First-principles data

Crystal	Space group	System	Method	Electron affinity [eV]	measured
Cd2ZnS2Se	I-4m2	(100) surface, 8.1 Å film	rev-vdW-DF2	4.31	-
ScSnSe$_{2}$I	I-4m2, tetragonal	(100)-oriented surface, 6.8 Å film	DFT-PBE	4.63	-
Al$_{4}$P$_{3}$As	R3m, rhombohedral	(11-20)-oriented surface, 3.9 Å film	PBE+D3(BJ)	3.74	-
In$_{2}$GaP$_{3}$ (indium gallium phosphide)	Imm2, orthorhombic	(010)-oriented surface, 12.1 Å film	WC	3.92	-
Ta$_{2}$O$_{5}$ (tantalum oxide)	Cmmm, orthorhombic	(100)-oriented surface, 3.9 Å film	PW91	4.05	Ta2O5 (phase not stated): electron affinity 3.2 eV
wurtzite InN	P6$_{3}$mc, hexagonal	(10-10)-oriented surface, 9.3 Å film	DFT-PBE	4.78	InN (P63mc): electron affinity 5.8 eV (approximate)
PbGe$_{3}$ (lead germanide)	P3m1, trigonal	(11-20)-oriented surface, 4.2 Å film	DFT-r2SCAN	4.32	-
Pb$_{4}$GeSeTe$_{4}$	R3m, rhombohedral	(11-20)-oriented surface, 8.8 Å film	MS2	3.95	-
α-PbO	P4/nmm, tetragonal	two-dimensional crystal, 2 layers	HSE06@PBE	2.16	-
Zn5SeTe4	I-4	(100) surface, 18.9 Å film	DFT-PBE	4.00	-
SnS$_{2}$ (tin sulfide)	I-42d, tetragonal	(110)-oriented surface, 13.0 Å film	HSE06@PBE	4.84	SnS2 (P-3m1): electron affinity 4.24 eV
β-BaZn$_{2}$P$_{2}$	-	(100)-oriented surface, 7.9 Å film	DFT-r2SCAN	3.30	-
intermetallic Zr$_{2}$PtNiSn$_{2}$	R3m, rhombohedral	(11-20)-oriented surface, 4.4 Å film	DFT-PBE	3.88	-
AgGaNBr	R3m	(11-20) surface, 6.6 Å film	DFT-PBEsol	4.87	-
alpha-cristobalite SiO$_{2}$	-	(001)-oriented surface, 7.0 Å film	PBE+D3(BJ)	4.57	SiO2 (amorphous): electron affinity 0.9 eV (300 K, approximate)
orthorhombic GeS	Pnma	sheet, 1 layer	vdW-DF	3.24	GeS (Pnma): electron affinity 4.11 eV (photoemission ionisation energy minus band gap)